Computed values

At the SevenNet-l3i5+D3(BJ) (machine-learned potential) level, Ga1 H1 Rb1 Sb1 (space group P3m1, #156) (remark: without LO-TO splitting) shows a highest zone-center phonon of 1308 cm-1.
According to PET-MAD-S 1.6 (machine-learned potential), P2 Pb1 Zn1 (space group P$\bar{4}$m2, #115) (remark: without LO-TO splitting) has a highest zone-center phonon of 302 cm-1.
According to r2SCAN, Ag1 Al1 Ni2 O4 (space group I$\bar{4}$2m, #121) (remark: doubtful: the run may have ended in a false, metastable or unconverged electronic or spin state; without LO-TO splitting) has a highest zone-center phonon of 703 cm-1.
At the PET-MAD-S 1.6+D3(BJ) (machine-learned potential) level, Al2 Se4 Zn1 (space group I$\bar{4}$2m, #121) (-1% (110) biaxial strain) (remark: without LO-TO splitting) shows a highest zone-center phonon of 420 cm-1.
According to PBEsol, Ge4 Se3 Te1 (space group Cmmm, #65) (remark: without LO-TO splitting) has a highest zone-center phonon of 186 cm-1.
According to r2SCAN+D3(BJ)-ATM, O4 Sc1 Ta1 (space group C2/m, #12) (remark: without LO-TO splitting) has a highest zone-center phonon of 879 cm-1.
According to r2SCAN, NaCl-type GaTe (+1.5% (001) biaxial strain) (remark: without LO-TO splitting) has a highest zone-center phonon of 94 cm-1. Experiment gives unstrained GaTe (monoclinic layered, C2/m) a highest zone-centre phonon of 283 cm⁻¹ (single crystal, 300 K, micro-Raman).
According to GFN1-xTB (tight binding), Ga4NAs3 (space group Pmm2) (remark: without LO-TO splitting) has a highest zone-center phonon of 370 cm-1.
At the HSE06 level, WMoO6 (space group R3m) (remark: without LO-TO splitting) shows a highest zone-center phonon of 1092 cm-1.
According to EAM (force field), Al2 Co3 Mo3 (space group R32, #155) (at 4 GPa) (remark: without LO-TO splitting) has a highest zone-center phonon of 326 cm-1.
According to r2SCAN, O2 Pb1 (space group Pnnm, #58) (remark: without LO-TO splitting) has a highest zone-center phonon of 637 cm-1. As measured, O2 Pb1 (P42/mnm) has a highest zone-centre phonon of 653 cm⁻¹ (Raman).
At the PET-OMAD-S (machine-learned potential) level, N2 Ta1 W1 (space group Cmc2$_{1}$, #36) (remark: without LO-TO splitting) shows a highest zone-center phonon of 568 cm-1.
At the LDA level, Ba4SbP (space group P4/mmm) (remark: without LO-TO splitting) shows a highest zone-center phonon of 229 cm-1.
According to r2SCAN, kesterite Cu$_{2}$ZnSnSe$_{4}$ (space group I$\bar{4}$, #82) (-1% axial strain in the [001] direction) (remark: without LO-TO splitting) has a highest zone-center phonon of 226 cm-1. When unstrained Cu2ZnSnSe4 (I-4) is measured, the highest zone-centre phonon is 236 cm⁻¹ (powder, Raman).
According to PBEsol, In1 Pd1 Zr6 (space group Pm$\bar{3}$, #200) (remark: without LO-TO splitting) has a highest zone-center phonon of 236 cm-1.
According to PET-OMAD-S (machine-learned potential), Cu2 Ga1 In1 Se2 Te2 (space group C2, #5) (+3% (001) biaxial strain, out-of-plane dimension fixed) (remark: without LO-TO splitting) has a highest zone-center phonon of 190 cm-1.
According to r2SCAN, As1 B2 Sb1 (space group R3m, #160) (remark: without LO-TO splitting) has a highest zone-center phonon of 676 cm-1.
At the PET-OMAD-S (machine-learned potential) level, In3 Ni3 Rh3 Sc1 Y2 (space group Imm2, #44) (-0.5% (010) biaxial strain) (remark: without LO-TO splitting) shows a highest zone-center phonon of 235 cm-1.
According to PBEsol, Ni1 Sn1 Zr1 (space group P6$_{3}$mc, #186) (remark: without LO-TO splitting) has a highest zone-center phonon of 232 cm-1.
According to PBEsol, Cu1 Hf1 Mg1 Ru1 (space group F$\bar{4}$3m, #216) (remark: without LO-TO splitting) has a highest zone-center phonon of 295 cm-1.
According to PET-MAD-S 1.6+D3(BJ) (machine-learned potential), Cs1 Ir3 Rb2 S6 (space group Cm, #8) (remark: without LO-TO splitting) has a highest zone-center phonon of 346 cm-1.
At the rVV10 level, Pt2 S6 V1 (space group C2/m, #12) (remark: without LO-TO splitting) shows a highest zone-center phonon of 327 cm-1.
According to r2SCAN, As1 Mo1 Sb1 (space group Cmc2$_{1}$, #36) (remark: without LO-TO splitting) has a highest zone-center phonon of 252 cm-1.
According to PET-OMAD-S (machine-learned potential), CaPN (space group P21/m) (remark: without LO-TO splitting) has a highest zone-center phonon of 960 cm-1.
According to PET-OMat-S (machine-learned potential), Ba1 Ga2 Pt3 (space group P6/mmm, #191) (remark: without LO-TO splitting) has a highest zone-center phonon of 209 cm-1.
At the SevenNet-l3i5 (machine-learned potential) level, TaTiGe (space group I4/mmm) (remark: without LO-TO splitting) shows a highest zone-center phonon of 304 cm-1.
According to PBEsol, IrPd3In4 (space group P4/mmm) (remark: without LO-TO splitting) has a highest zone-center phonon of 178 cm-1.
At the PET-OMat-S (machine-learned potential) level, Ag1 La1 Se1 Sr1 Te2 (space group Cmcm, #63) (remark: without LO-TO splitting) shows a highest zone-center phonon of 146 cm-1.
According to PET-OMAD-S+D3(BJ) (machine-learned potential), Mg2SSe (space group R-3m) (-0.5% biaxial strain in the (0001) plane) (remark: without LO-TO splitting) has a highest zone-center phonon of 354 cm-1.
According to PBEsol, Ge1 Na1 Sb1 (space group R3m, #160) (remark: without LO-TO splitting) has a highest zone-center phonon of 219 cm-1.
According to PBEsol, Al3 Ga2 S8 (space group C2/m, #12) (remark: without LO-TO splitting) has a highest zone-center phonon of 415 cm-1.
At the r2SCAN+D3(BJ) level, In1 O3 Y1 (space group Pnma, #62) (remark: without LO-TO splitting) shows a highest zone-center phonon of 636 cm-1. In experiments on In1 O3 Y1 (P63cm), the highest zone-centre phonon is 611 cm⁻¹ (powder, 295 K, Raman).